DFT results

1. Y2CrSbO7 [Imma]: r2SCAN+U spontaneous magnetization 0.26 T [measured: Y2CrSbO7 (pyrochlore, Cr/Sb disordered, Fd-3m): saturation moment per atom = 0.2355 μB (powder, in a saturating field, SQUID magnetometry)]
2. BaSr2LaRh [P4/mmm]: r²SCAN spontaneous magnetization 0.010 T, Fermi-level spin polarization -16 %
3. CeNi4PdH7 [F-43m]: r²SCAN spontaneous magnetization 0.10 T, Fermi-level spin polarization 66 %
4. RbHgPuSe3 [Cmcm]: r2SCAN+rVV10 spontaneous magnetization 0.32 T
5. Rb3K2US6 [C2/m]: r2SCAN+rVV10 spontaneous magnetization 0.032 T, Fermi-level spin polarization -99 %
6. TiNi4Rh [P6/mmm]: r²SCAN spontaneous magnetization 0.24 T, Fermi-level spin polarization -80 %
7. K3Ce3GeS8 [R-3m]: r2SCAN+rVV10 spontaneous magnetization 0.028 T, Fermi-level spin polarization 100 %
8. Ba2SrIn2 [P4/mbm]: r²SCAN spontaneous magnetization 0.010 T, Fermi-level spin polarization -13 %
9. Cu7Mn11O24 [P1]: r2SCAN+U spontaneous magnetization 0.96 T, Fermi-level spin polarization 100 %
10. AgHgNpCl6 [P312]: r2SCAN+rVV10 spontaneous magnetization 0.20 T
11. Mn12O7F17 [P1]: r2SCAN+U spontaneous magnetization 1.47 T, Fermi-level spin polarization 100 %
12. V2FePd8 [C2/m]: r²SCAN spontaneous magnetization 0.009 T, Fermi-level spin polarization -50 %
13. Cu3Mn(PO4)4 [Pm]: r2SCAN+U spontaneous magnetization 0.18 T
14. Ni8RuS8 [Fm-3m]: r²SCAN spontaneous magnetization 0.11 T, Fermi-level spin polarization 48 %
15. La5Pb3Se [P6_3/mcm]: r²SCAN spontaneous magnetization 0.039 T, Fermi-level spin polarization 80 %
16. Y2AuGa3 [Cm]: r²SCAN spontaneous magnetization 0.041 T, Fermi-level spin polarization 45 %
17. Ce2PaO6 [P-3m1]: r²SCAN spontaneous magnetization 0.095 T, Fermi-level spin polarization 100 %
18. HfTiZn3 [Cmcm]: r²SCAN spontaneous magnetization 0.095 T, Fermi-level spin polarization 1 %
19. Y2Sc5Ni2 [Cmce]: r²SCAN spontaneous magnetization 0.12 T, Fermi-level spin polarization 6 %
20. TlEuI3 [Cmcm]: r2SCAN+rVV10 spontaneous magnetization 0.40 T
21. Sc6Au2CO [Fm-3m]: r²SCAN spontaneous magnetization 0.11 T, Fermi-level spin polarization -67 %
22. CeGeOSe2 [P2_1/m]: r²SCAN spontaneous magnetization 0.048 T, Fermi-level spin polarization 74 %
23. Mn2Ni9As [P4/mmm]: r²SCAN spontaneous magnetization 1.06 T, Fermi-level spin polarization -31 %
24. CoMn2O6 [C2/m]: r2SCAN+U+rVV10 spontaneous magnetization 0.88 T
25. TlUH2Br8 [P-1]: r2SCAN+rVV10 spontaneous magnetization 0.030 T
26. Fe6AlSi [P4/mmm]: r²SCAN spontaneous magnetization 1.79 T, Fermi-level spin polarization -41 % [measured: Fe3Al0.5Si0.5 (alloy, Fm-3m): saturation moment per atom = 1.18 μB (spontaneous magnetisation at 300 K, vibrating sample magnetometer)]
27. Sc2ZrIn [P4/mmm]: r²SCAN spontaneous magnetization 0.30 T, Fermi-level spin polarization 12 %
28. LiLa4Cd3 [I4/mmm]: r²SCAN spontaneous magnetization 0.071 T, Fermi-level spin polarization 24 %
29. ZrTaMn2 [P4/mmm]: r²SCAN spontaneous magnetization 0.11 T, Fermi-level spin polarization -50 %
30. V(PO4)(OH) [C2/c]: r2SCAN+U spontaneous magnetization 0.14 T
31. Ta4Cr2C3P3 [C2/c]: r²SCAN spontaneous magnetization 0.34 T, Fermi-level spin polarization 36 %
32. synchysite CaCe(CO3)2F: r2SCAN+U spontaneous magnetization 0.087 T